Computed values

formula	symmetry	functional	remark	result	observed
tetragonal BaNi4Si4	I4/m, no. 87	r2SCAN	-	theoretical density 5.88 g/cm3; energy relative to competing phases 70 meV per atom; E_coh per atom 4.84 eV per atom; density of states at the Fermi energy 0.49 per eV per atom	-
orthorhombic CsCuO2	Cmcm, no. 63	r2SCAN+U	-	theoretical density 4.33 g/cm3	-
CsV2F6	Imma	PBE+U	-	formation energy from the elements -3.20 eV per atom	-
monoclinic K2CuFeCl6	P21, no. 4	r2SCAN+rVV10	the magnetic order is undecided	net magnetic moment μ 0.50 μB per atom	-
monoclinic Fe2OCl4	C2/m, no. 12	r2SCAN	-	atomic volume 22.3 Å³ per atom	-
SrMg2FeH8	P-3m1	r2SCAN	-	atomic volume 9.4 Å³ per atom	-
orthorhombic elemental bromine	Immm, no. 71	r2SCAN+D3	-	net magnetic moment μ 0.00 μB per atom	-
KHgAs	P63/mmc	r2SCAN	-	atomic volume 29.9 Å³ per atom	volume = 29.24 Å³/atom (diffraction)
rhombohedral Li14Al2Si3	R3m, no. 160	PBE	-	formation energy from the elements -0.22 eV per atom	-
CsCoF4	P4/mmm	r2SCAN+U	-	atomic volume 16.5 Å³ per atom	CsCoF4 (I-4c2): volume = 16.69 Å³/atom (diffraction)
tetragonal Ca3Fe2O5Br2	I4mm, no. 107	r2SCAN+rVV10	-	net magnetic moment μ 0.00 μB per atom	-
rhombohedral ZnSn(BO3)2	R-3, no. 148	HSE06	-	atomic volume 9.7 Å³ per atom	-
tetragonal Be2CrO3	P42/mmc, no. 131	r2SCAN+U	-	highest magnetic moment on any atom 2.79 Bohr magnetons; net magnetization 0.00 T; energy by which FM order is favored over the best competing order -457 meV per magnetic atom	-
orthorhombic tripotassium orthovanadate	Pmn21, no. 31	PBE	-	net magnetic moment μ 0.00 μB per atom	-
monoclinic LiAgPb2F6	P21/c, no. 14	HSE06	-	calculated band-gap energy 4.98 eV	-
cubic LuOs2In	Fm-3m, no. 225	r2SCAN	-	theoretical density 15.89 g/cm3; energy relative to competing phases 517 meV per atom; E_coh per atom 5.57 eV per atom; density of states at the Fermi energy 1.27 per eV per atom	-
tetragonal Ba2TiTeO6	P4mm, no. 99	HSE06	-	formation energy from the elements -2.48 eV per atom	-
triclinic LiBeH3	P-1, no. 2	r2SCAN	-	atomic volume 10.0 Å³ per atom	LiBeH3 (Pnma): volume = 6.30 Å³/atom (diffraction)
trigonal Zr5Sn2S12	P-3m1, no. 164	PBE	-	net magnetic moment μ 0.00 μB per atom	-
hexagonal B8Se12S3I6	P63/m, no. 176	r2SCAN+rVV10	-	net magnetic moment μ 0.00 μB per atom	-
hexagonal RbCo5In6	P6/mmm, no. 191	r2SCAN	-	highest magnetic moment on any atom 2.08 Bohr magnetons; net magnetization 0.40 T; abs((N_↑ − N_↓)/(N_↑ + N_↓)) at EF 16 %; energy by which FM order is favored over the best competing order 9 meV per magnetic atom	-
tetragonal TlAg2VO4	I-42m, no. 121	r2SCAN	-	theoretical density 7.11 g/cm3; energy relative to competing phases 1 meV per atom; E_coh per atom 4.39 eV per atom	-
LiC8I	P3	r2SCAN+rVV10	-	formation energy from the elements -0.25 eV per atom	-
Chevrel-phase LiMo6Se8	-	PBEsol	-	calculated band-gap energy 0.00 eV	band gap = 0 eV (a metal, no gap)
tetragonal RbLiS	P4/nmm, no. 129	PBE	-	net magnetic moment μ 0.00 μB per atom	-
Y2MnSi2	C2/m	r2SCAN	-	calculated band-gap energy 0.00 eV	-
orthorhombic LiSiON	Pna21, no. 33	r2SCAN	-	theoretical density 2.73 g/cm3; energy relative to competing phases 91 meV per atom; E_coh per atom 5.42 eV per atom	-
orthorhombic CeV2O7	Cmc21, no. 36	r2SCAN	-	formation energy from the elements -2.77 eV per atom	-
rhombohedral ScMgNiSb2	R3m, no. 160	PET-OMat corrected by r2SCAN	-	latent heat of fusion per unit volume of the cold crystal 1.68 kJ/cm³	-
BaIr2As2	I4/mmm	PBE	-	theoretical density 10.23 g/cm3; energy relative to competing phases -31 meV per atom; E_coh per atom 5.14 eV per atom; density of states at the Fermi energy 0.58 per eV per atom	-
TeO2	P-421m	r2SCAN+rVV10	-	atomic volume 16.9 Å³ per atom	TeO2 (P41212): volume = 14.66 Å³/atom (diffraction)
monoclinic Cu2GeS3	Cc	PBE	-	atomic volume 18.9 Å³ per atom	-